Simulation summary

r2SCAN predicts that CdAg2SiSe3S in Pc has a bulk modulus of 53 GPa.
r2SCAN predicts that Th2N2S in P-3m1 has a bulk modulus of 129 GPa.
r2SCAN gives Cr3Cs2Te6 in C2/m a bulk modulus of 29 GPa.
r2SCAN+rVV10 predicts that SmCsGeSe4 in P212121 has a bulk modulus of 23 GPa.
r2SCAN gives Ga3CoSc in Pnma a bulk modulus of 107 GPa.
r2SCAN predicts that Sc2SeS2 in C2/m has a bulk modulus of 60 GPa.
r2SCAN predicts that Cu2ZnSnS4 in I-42m has a bulk modulus of 77 GPa. Experimentally, Cu2ZnSnS4 (ordered kesterite, I-4) has a bulk modulus of 74 GPa (300 K, high-pressure powder XRD).
r2SCAN predicts that UHf3N4 in R-3m has a bulk modulus of 253 GPa.
r2SCAN gives Ca3Ga2Sn2 in Immm a bulk modulus of 46 GPa.
r2SCAN gives Ga2Fe3Mn3 in Pmmm a bulk modulus of 122 GPa.
r2SCAN+rVV10 gives InY5Se4 in I4/m a bulk modulus of 75 GPa.
r2SCAN gives Sc4Mg3Cu in P4/mmm a bulk modulus of 56 GPa.
r2SCAN predicts that Ni7Fe in Fm-3m has a bulk modulus of 215 GPa.
r2SCAN predicts that Co12Fe5Sm2C in C2/m has a bulk modulus of 148 GPa.
r2SCAN+rVV10 predicts that AlYSe3 in Pm has a bulk modulus of 33 GPa.
r2SCAN+rVV10 predicts that HoBr2F in P63/mmc has a bulk modulus of 35 GPa.
r2SCAN gives AuNa2KO2 in Pnnm a bulk modulus of 37 GPa.
r2SCAN gives GaZnCr4C2 in P-6m2 a bulk modulus of 135 GPa.
r2SCAN gives kagome Fe3Sn2 in R-3m a bulk modulus of 81 GPa.
r2SCAN predicts that AuSc3N in Imma has a bulk modulus of 129 GPa.
r2SCAN predicts that ordered Hg0.8Zn0.2Se in R3m has a bulk modulus of 52 GPa.
r2SCAN gives GeSiTe3 in P-31m a bulk modulus of 23 GPa.
r2SCAN+U predicts that Mn6BaO12 in C2/m has a bulk modulus of 142 GPa.
r2SCAN+rVV10 predicts that TeS2 in R-3m has a bulk modulus of 32 GPa.
PBEsol gives B3 AlAs a bulk modulus of 72 GPa. Measurements on it find a bulk modulus of 77.9 GPa (zincblende).
r2SCAN gives antifluorite K2O a bulk modulus of 32 GPa.
r2SCAN+U predicts that KNiIO6 in P312 has a bulk modulus of 63 GPa.
r2SCAN+rVV10 gives Bi3Au8Ca in R3m a bulk modulus of 110 GPa.
r2SCAN+rVV10 gives Sb2As3Se9 in P21/c a bulk modulus of 19 GPa.
r2SCAN+rVV10 gives Bi2Pd2Sr in P21/m a bulk modulus of 75 GPa.
r2SCAN gives Dy4SrBaO8 in Pmc21 a bulk modulus of 126 GPa.
r2SCAN gives Cu2SiTe3 in Cc a bulk modulus of 58 GPa.